{"formula": "AlGa2In2N5", "sg": "C222", "xc": "GFN1-xTB (tight binding)", "GH [GPa]": 40.00, "E_Hill [GPa]": 104.5, "frequency of the highest optical mode at Γ in the computed cell [1/cm]": 498.6, "relative energy E_rel (reference: Imm2 ordering) [meV/atom]": -4.762, "Poisson's ratio from the Hill-averaged bulk and shear moduli": 0.306, "Vickers hardness HV from an empirical formula [GPa]": 6.041}
{"formula": "Mn3SSe2", "sg": "C2/m", "xc": "PBEsol", "net magnetic moment μ [μB per atom]": 0.00}
{"formula": "ordered InSb0.5P0.5", "sg": "P-4m2", "xc": "revPBE", "remark": "doubtful", "second-order elastic constant C44 [GPa]": 28.51, "Poisson's ratio from the Hill-averaged bulk and shear moduli": 0.291, "Vickers hardness HV from an empirical formula [GPa]": 3.100, "longitudinal wave velocity of the polycrystalline aggregate [km/s]": 3.747, "transverse wave speed cT in a polycrystalline solid [km/s]": 2.034, "Debye temperature (elastic) [K]": 212.8}
{"formula": "Fe2PtRu", "sg": "P4/mmm", "case": "+1.6% uniaxial strain along [110]", "xc": "WC", "calculated band gap [eV]": 0.00}
{"formula": "O6Pb2TiZr", "sg": "P4/mcc", "xc": "PBEsol", "mass density [g cm⁻³]": 8.296, "mean nearest-neighbour distance [Å]": 2.117, "cell parameter a [Å]": 5.637, "unit-cell parameter c [Å]": 8.182, "mean bond length between the Pb site and its 12 nearest neighbours [Å]": 2.851}
{"formula": "AlCo2Ti", "sg": "P4/mmm", "case": "+2% biaxial strain in the (110) plane", "xc": "PBE", "out-of-plane strain normal to (110) [%]": -1.503}
{"formula": "Cr4FeMgO8", "sg": "Imm2", "xc": "PBEsol", "net magnetic moment μ [μB per atom]": 0.29}
{"formula": "ZrCo3B2", "sg": "P6/mmm", "case": "+1% uniaxial strain along [11-20]", "xc": "r2SCAN", "lowest ω_opt(Γ) (< 0 if imaginary) [1/cm]": 151.7}
{"formula": "β-Sn", "case": "+2% biaxial strain in the (001) plane", "xc": "GFN1-xTB (tight binding)", "lowest ω_opt(Γ) (< 0 if imaginary) [1/cm]": -53.60}
{"formula": "Hf2Zr3Ga", "sg": "P-6m2", "xc": "PBEsol", "average volume per atom [Å^3/atom]": 21.2}
{"formula": "CNb", "sg": "Fm-3m", "case": "on the lattice of HfC", "xc": "PBEsol", "remark": "without LO-TO splitting", "top zone-centre optical mode [1/cm]": 425, "measured": "unstrained CNb (Fm-3m): zone-centre TO phonon 17 THz (zone-centre optical mode, TO and LO not distinguished)"}
{"formula": "IrPb", "sg": "Pm-3m", "xc": "PET-OMAD-S (machine-learned potential)", "ΔHf [eV per atom]": 0.59}
{"formula": "SSeW", "case": "isolated sheet, +0.8% biaxial strain in its plane", "xc": "CHGNet 0.3.0 (machine-learned potential)", "lowest ω_opt(Γ) (< 0 if imaginary) [1/cm]": 161.6}
{"formula": "AlBN4Y2", "sg": "Cm", "case": "at 5 GPa", "xc": "r2SCAN", "largest Y–ligand distance in the first coordination shell [Å]": 2.809, "relative change in volume ΔV/V0 [%]": -4.616}
{"formula": "MgO3Ti", "sg": "P4mm", "xc": "PBE+D3(BJ)", "average volume per atom [Å^3/atom]": 12.5, "measured": "MgO3Ti (R-3): volume 10.26 Å³/atom (diffraction)"}
{"formula": "ordered Sn0.5Si0.5O2", "sg": "Cmmm", "case": "+0.75% biaxial strain in the (001) plane", "xc": "GW (G₀W₀@PBE)", "calculated Eg^dir [eV]": 3.992}
{"formula": "AlGa3In2N6", "sg": "Cm", "case": "-1.5% biaxial strain in the (100) plane", "xc": "PBEsol", "strain energy [meV/atom]": 6.570, "average in-plane stress (tensile positive) [GPa]": -5.566}
{"formula": "Ag2CO3", "sg": "P63/mmc", "xc": "PBE+D3(BJ)", "average volume per atom [Å^3/atom]": 13.7, "measured": "Ag2CO3 (P21/m): volume 12.57 Å³/atom (diffraction)"}
{"formula": "CHf2N3Ti2", "sg": "R3m", "case": "+2% biaxial strain in the (0001) plane, other dimensions held", "xc": "PBE", "mean nearest-neighbour distance [Å]": 2.228, "shortest bond length from C to its first coordination sphere [Å]": 2.199, "largest C–ligand distance in the first coordination shell [Å]": 2.280}
{"formula": "ordered HgSe0.5Te0.5", "sg": "R3m", "case": "+3% biaxial strain in the (10-10) plane", "xc": "Stillinger-Weber (force field)", "average volume per atom [Å^3/atom]": 31.7}
{"formula": "Al2O6SrTi", "sg": "R32", "case": "at 2.5 GPa", "xc": "PBE+U", "average electron effective mass [mₑ]": 1.23}
{"formula": "Ga2Sr", "sg": "P6/mmm", "case": "-0.8% uniaxial strain along [1-100]", "xc": "r2SCAN", "electronic DOS in a window of about ±0.2 eV centered on the Fermi energy [states/eV per atom]": 0.380, "mean Fermi velocity ⟨vF⟩ [10⁵ m/s]": 6.129, "strain energy [meV/atom]": 0.647, "stress along the uniaxial loading direction (positive for tension) [GPa]": -0.986}
{"formula": "In2GaAlAs4", "sg": "P3m1", "xc": "PBEsol", "average volume per atom [Å^3/atom]": 25.5}
{"formula": "Al3C5Zr3", "sg": "P63/mmc", "case": "+2% uniaxial strain along [0001]", "xc": "SevenNet-l3i5 (machine-learned potential)", "strain energy [meV/atom]": 4.003, "stress along the uniaxial loading direction (positive for tension) [GPa]": 5.155}